DFT results

| compound | symmetry | case | experimental value | method | result |
|---|---|---|---|---|---|
| Mo2O8Zr | C2/m, no. 12 | - | - | rev-vdW-DF2 | calculated minimum direct band gap 3.031 eV |
| Be2Zn2STe3 | R3m | - | - | LDA | calculated minimum direct band gap 0.608 eV |
| FeSi-type RuSi | - | +1.6% [110] uniaxial strain | unstrained RuSi (P213): band gap 0.26 eV (electrical transport) | GLLB-SC | calculated minimum direct band gap 0.402 eV |
| Al4BrClI2Te4 | P1, no. 1 | - | - | HSE06+D3 | calculated minimum direct band gap 2.840 eV; reciprocal of the direction-averaged inverse hole effective mass 0.642 m₀ |
| Mg6O8Sn | Fm-3m, no. 225 | (001) plane strained biaxially by +1.5% | - | LAK | calculated minimum direct band gap 4.757 eV |
| CdGa2O4 | R3m, no. 160 | - | CdGa2O4 (Fd-3m): band gap 3.5 eV (powder, diffuse reflectance) | HSE06 | calculated minimum direct band gap 2.582 eV; Hill-averaged shear modulus G_H 51.35 GPa; VRH Young's modulus 140.4 GPa; C11 271.9 GPa; C12 135.2 GPa; C13 117.6 GPa |
| weberite-type La3NbO7 | Pnma, no. 62 | - | - | HISS | calculated minimum direct band gap 5.176 eV; reciprocal of the direction-averaged inverse hole effective mass 2.268 m₀ |
| MgZn4SSe4 | R3m | +1.5% biaxial strain in the (10-10) plane | - | HSE06 | calculated minimum direct band gap 2.427 eV |
| CaO2 | I4/mmm, no. 139 | pressurized to 12 GPa | - | AM05 | calculated minimum direct band gap 2.732 eV |
| AsO8Sc2V | Amm2, no. 38 | (001) plane strained biaxially by +1.5% | - | HSE06 | calculated minimum direct band gap 4.975 eV; median optical transition energy 9.598 eV; strain-induced change in total energy 3.242 meV atom⁻¹; half-trace of the in-plane stress tensor (compression negative) 2.797 GPa |
| Na2FeC5N6H4O3 | Pnnm, no. 58 | (001) plane strained biaxially by -3% | unstrained Na2FeC5N6H4O3 (Pnnm): optical gap 2.5 eV (single crystal, along c, 100 K, polarized absorption) | LDA | calculated minimum direct band gap 2.303 eV |
| BaSrS2O8 | P-3m1 | - | - | PBEsol | calculated minimum direct band gap 5.101 eV |
| AgAlS2 | P3m1, no. 156 | +0.5% [11-20] uniaxial strain | unstrained AgAlS2 (chalcopyrite, I-42d): band gap 3.13 eV | HSE06 | calculated minimum direct band gap 2.960 eV; strain-induced change in total energy 0.147 meV atom⁻¹; uniaxial stress (tension positive) 0.524 GPa |
| N | P-1, no. 2 | +1.5% [010] uniaxial strain | N2 (Pa-3): optical gap 8.5 eV (film, 6 K, VUV absorption) | HSE06+D3(BJ) | calculated minimum direct band gap 9.209 eV; reciprocal of the direction-averaged inverse hole effective mass 4.801 m₀ |
| C6H2Br2N2O | P212121, no. 19 | pressurized to 3 GPa | - | HSE06+D3(BJ) | calculated minimum direct band gap 2.631 eV; reciprocal of the direction-averaged inverse hole effective mass 5.590 m₀ |
| As3GaSnZn | Imm2, no. 44 | - | - | HISS | calculated minimum direct band gap 0.940 eV; reciprocal of the direction-averaged inverse hole effective mass 0.130 m₀ |